{"compound": "Ga2SnGeS6", "space_group": "Fdd2", "method": "OFR2", "E_form [eV/atom]": -0.5}
{"compound": "YRh2", "space_group": "Fd-3m", "lab value": "formation enthalpy -196 kJ/mol (by direct-synthesis calorimetry)", "method": "PBE0", "E_form [eV/atom]": -0.9}
{"compound": "orthorhombic LaScO3", "space_group": "Pnma", "method": "RPBE", "E_form [eV/atom]": -3.3}
{"compound": "AlB2-type TbB2", "method": "PBE", "E_form [eV/atom]": -0.5}
{"compound": "CaC2", "space_group": "I4/mmm", "lab value": "formation enthalpy -59.8 kJ/mol (C11, 298 K)", "method": "r2SCAN+D3", "E_form [eV/atom]": -0.1}
{"compound": "olivine-type Cd2GeO4", "method": "revTPSS", "E_form [eV/atom]": -1.4}
{"compound": "KBO2", "space_group": "R-3c", "lab value": "formation enthalpy -981.6 kJ/mol (298.15 K)", "method": "r2SCAN+D3", "E_form [eV/atom]": -2.5}
{"compound": "Tl2Ba2CaCu2O8", "space_group": "I4/mmm", "method": "r2SCAN+rVV10, corrected for spin-orbit coupling", "E_form [eV/atom]": -1.8}
{"compound": "pyrite-type SiAs2", "space_group": "Pa-3", "lab value": "SiAs2 (Pbam): formation enthalpy -11.1 kJ/mol (298 K, direct synthesis drop calorimetry)", "method": "HSE06", "E_form [eV/atom]": 0.0}
{"compound": "C15 ScCo2", "lab value": "formation enthalpy -97.5 kJ/mol, or -0.337 eV per atom (give or take 0.022, by direct synthesis calorimetry)", "method": "BEEF-vdW, with its ensemble's spread", "E_form [eV/atom]": -0.3}
{"compound": "ZrSiS", "space_group": "P4/nmm", "method": "r2SCAN0", "E_form [eV/atom]": -1.4}
{"compound": "ZnB12O14(OH)10", "space_group": "P2_1/c", "method": "r2SCAN", "E_form [eV/atom]": -2.1}
{"compound": "half-Heusler YNiSb", "method": "PBE", "E_form [eV/atom]": -0.9}
{"compound": "Cs2CO3", "space_group": "P2_1/c", "lab value": "formation enthalpy -1139.7 kJ/mol (298 K)", "method": "MACE-MPA-0 (a learned potential that was trained on PBE), at its own relaxed structure and not DFT's", "E_form [eV/atom]": -1.7}
{"compound": "rock-salt LaSb", "space_group": "Fm-3m", "lab value": "formation enthalpy -261.1 kJ/mol (300 K, direct-reaction isoperibol calorimetry)", "method": "r2SCANh", "E_form [eV/atom]": -1.6}
{"compound": "L12 LiAl3", "method": "MS2", "E_form [eV/atom]": -0.1}